Simulation summary

| Formula | Space group | Case | Functional | Volume [Å³ per atom] | experiment |
|---|---|---|---|---|---|
| V2CrNbTa2C4 | Pm | - | MACE-MPA-0 (machine-learned potential) | 11.4 | - |
| diamond-cubic Ge | Fd-3m | at 3 GPa | GFN1-xTB (tight binding) | 23.5 | Ge (Fd-3m) at ambient pressure: volume = 22.63 Å³/atom (298 K, diffraction) |
| h-BN | P63/mmc | uniaxial [1-100] strain of -2% | rev-vdW-DF2 | 8.8 | unstrained BN (P63/mmc): volume = 9.04 Å³/atom (diffraction) |
| GeSb2S2Te2 | R3m | (0001) in-plane biaxial strain of +3% | r2SCAN+rVV10 | 27.7 | - |
| Zr-Cu-Pb compound Zr5CuPb3 | P63/mcm | under 0.5 GPa pressure | MACE-MPA-0 (machine-learned potential) | 22.2 | - |
| PtNiAgCu5 | Pmm2 | - | DFT (PBE) | 13.0 | - |
| Ni-Cu-Al compound Ni3Cu3Al2 | R-3m | - | DFT (PBE) | 12.0 | - |
| cubic HfSrO3 | Pm-3m | - | DFT (PBEsol) | 13.7 | - |
| strontium zirconium tin oxide (Sr2ZrSnO6) | I4/m | (100) in-plane biaxial strain of +0.75% | rigid-ion Morse (force field) | 13.9 | - |
| strontium tin titanium oxide (Sr2SnTiO6) | Pmm2 | - | r2SCAN meta-GGA | 12.8 | - |
| barium zirconium titanium oxide (Ba2ZrTiO6) | P4/mmm | uniaxial [001] strain of +1.6% | MACE-MPA-0 (machine-learned potential) | 14.4 | - |
| Ni7PdGe4Si4 | Pm | uniaxial [001] strain of +0.8% | r2SCAN meta-GGA | 13.0 | - |
| V2Re2S7Te | P3m1 | - | PBE+D3(BJ) | 17.2 | - |
| Mg-Sm-Mn-Cu compound Mg3SmMnCu | Cmmm | - | DFT (PBE) | 21.2 | - |
| CoNiSi4 | R-3m | +2% biaxial strain in the (0001) plane | GFN1-xTB (tight binding) | 14.5 | - |
| PtBi | Pm-3m | - | PET-OMat-S (machine-learned potential) | 21.8 | PtBi (P63/mmc): volume = 22.13 Å³/atom (diffraction) |
| ZnHg3Se2TeS | Pm | (001) in-plane biaxial strain of +1% | MACE-MPA-0 (machine-learned potential) | 29.9 | - |
| NbFeTe2Se2 | P-6m2 | - | optB86b-vdW | 22.6 | - |
| Pt-Ag compound PtAg | Pm-3m | - | TPSS | 16.2 | - |
| magnesium zirconium titanium oxide (Mg4ZrTiO8) | C2/m | uniaxial [001] strain of +1.5% | DFT (PBEsol) | 11.3 | - |
| indium antimonide (InSb) | - | uniaxial [110] strain of +1% | PBE+D3 | 36.1 | unstrained InSb (F-43m): volume = 33.85 Å³/atom (diffraction) |
| lead titanium zirconium oxide (Pb2TiZrO6) | Amm2 | - | DFT (PBEsol) | 13.4 | - |
| cadmium mercury zinc telluride (CdHgZnTe3) | Cm | - | r2SCAN meta-GGA | 32.9 | - |
| cubic CsGeBr3 | Pm-3m | - | PET-OMat-S (machine-learned potential) | 35.5 | - |
| TaSrSbO6 | F-43m | - | DFT (PBEsol) | 13.6 | - |
| Fe2GaN3 | Imm2 | +1.2% biaxial strain in the (100) plane | DFT (PBE) | 10.5 | - |
| Be-Ni compound Be12Ni | I4/mmm | - | r2SCAN meta-GGA | 8.2 | - |
| ordered GeS0.5Se0.5 | P21/m | uniaxial [100] strain of -1.6% | rev-vdW-DF2 | 22.0 | - |
| Al2GaPAs2 | I-4m2 | - | GFN1-xTB (tight binding) | 22.2 | - |
| CoNiTe2 | P-3m1 | at 10 GPa | CHGNet 0.3.0 (machine-learned potential) | 16.7 | - |
| CeNiPdAl3 | P63/mmc | - | PET-OMat-S (machine-learned potential) | 17.3 | - |
| ordered Sn0.25Si0.25Ge0.5 | P-4m2 | - | r2SCAN meta-GGA | 24.8 | - |